DFT results

Task: estimate the HSE06 result for BeTiN2 (P-4m2).
Answer: calculated direct gap E_g^dir 3.89 eV

Q: What does r²SCAN+U give for Sr2LaCoO5 (Pmma)?
A: The calculated direct gap E_g^dir is 1.61 eV.

Task: estimate the r2SCAN result for MgBeO2 (P3m1).
Answer: calculated direct gap E_g^dir 5.49 eV

Q: What does HSE06 give for CuAlBPN4 (I-4)?
A: The calculated direct gap E_g^dir is 4.20 eV.

Task: estimate the r²SCAN+U+rVV10 result for CrWF7 (P-1).
Answer: calculated direct gap E_g^dir 1.81 eV

Task: estimate the r²SCAN+U+rVV10 result for TiAsO3 (P-1).
Answer: calculated direct gap E_g^dir 0.94 eV

Q: What does HSE06 give for Cs4CuSb3 (P21)?
A: The calculated direct gap E_g^dir is 1.00 eV and the calculated E_g (with SOC) is 0.92 eV.

Task: estimate the HSE06 result for Ba3IrO6 (R-3).
Answer: calculated direct gap E_g^dir 1.97 eV, mass per unit volume 6.62 g cm⁻³ and formation energy with respect to competing phases 9 meV/atom

Q: What does HSE06 give for SrTiF6 (P42/mcm)?
A: The calculated direct gap E_g^dir is 6.90 eV.

Q: What does r2SCAN give for La3MoO6 (C2/m)?
A: The calculated direct gap E_g^dir is 1.18 eV.

Task: estimate the HSE06 result for LiBiSe2 (P3m1).
Answer: calculated direct gap E_g^dir 2.03 eV

Task: estimate the HSE06 result for cotunnite-type zirconium dioxide (Pnma).
Answer: calculated direct gap E_g^dir 4.44 eV and calculated E_g (with SOC) 4.42 eV
When ZrO2 (P21/c) is measured, the band gap is 5.5 eV. When ZrO2 (monoclinic, P21/c) is measured, the smallest direct gap is 5.3 eV (electron energy loss spectroscopy).

Task: estimate the r2SCAN result for Ba3Zn2O5 (P21/c).
Answer: calculated direct gap E_g^dir 2.28 eV

Q: What does HSE06 give for Cs2MnGaO4(OH)4 (I-4)?
A: The calculated direct gap E_g^dir is 2.52 eV and the calculated E_g (with SOC) is 2.49 eV.

Task: estimate the HSE06 result for B6OS6 (P-3m1).
Answer: calculated direct gap E_g^dir 4.21 eV

Task: estimate the r2SCAN result for Ga3AlO3 (Cmc21).
Answer: calculated direct gap E_g^dir 0.62 eV

Task: estimate the HSE06 result for Bi4Fe2O9 (R3).
Answer: calculated direct gap E_g^dir 3.03 eV

Task: estimate the r²SCAN+rVV10 result for V3Se5 (P21/m).
Answer: calculated direct gap E_g^dir 0.23 eV

Q: What does r2SCAN give for Ag2GaAlO4 (Pnnm)?
A: The calculated direct gap E_g^dir is 1.55 eV.

Task: estimate the r²SCANh result for Zn4SbSe2I (I-42m).
Answer: calculated direct gap E_g^dir 1.76 eV, calculated E_g (with SOC) 1.54 eV, mass per unit volume 5.24 g cm⁻³ and formation energy with respect to competing phases 46 meV/atom

Task: estimate the r²SCAN+rVV10 result for Pt2TiSiS6 (C2/m).
Answer: calculated direct gap E_g^dir 0.60 eV

Task: estimate the HSE06 result for Cu2FeRh3O7 (R3m).
Answer: calculated direct gap E_g^dir 1.74 eV, mass per unit volume 6.78 g cm⁻³ and formation energy with respect to competing phases 18 meV/atom

Task: estimate the r²SCAN+rVV10 result for Cs2HgS2 (C2/m).
Answer: calculated direct gap E_g^dir 2.61 eV

Q: What does HSE06+D3 give for ZnTe2O3F4 (Pmn21)?
A: The calculated direct gap E_g^dir is 5.03 eV, the mass per unit volume is 5.45 g cm⁻³ and the formation energy with respect to competing phases is 72 meV/atom.

Q: What does r2SCAN give for La3AgO5 (R3m)?
A: The calculated direct gap E_g^dir is 3.40 eV.

Task: estimate the HSE06 result for Rb4K2CdP2Te (R-3m).
Answer: calculated direct gap E_g^dir 1.67 eV and calculated E_g (with SOC) 1.52 eV

Q: What does HSE06 give for Rb2PdCr2Te2Se2 (Fmm2)?
A: The calculated direct gap E_g^dir is 1.60 eV.

Q: What does HSE06 give for boron subarsenide (B6As) (R-3m)?
A: The calculated direct gap E_g^dir is 3.58 eV.
In experiments on B6As (R-3m), the smallest direct gap is 3.46 eV (film, room-temperature spectroscopic ellipsometry).

Task: estimate the HSE06 result for silver hexafluorotitanate (Ag2TiF6) (P42/mnm).
Answer: calculated direct gap E_g^dir 4.22 eV

Q: What does HSE06 give for Zr(HPO4)F2 (P2)?
A: The calculated direct gap E_g^dir is 6.36 eV.

Q: What does HSE06 give for Cs2TeI4Cl2 (C2/m)?
A: The calculated direct gap E_g^dir is 2.50 eV.

Task: estimate the r2SCAN result for Be17P7N3S2 (P321).
Answer: calculated direct gap E_g^dir 1.34 eV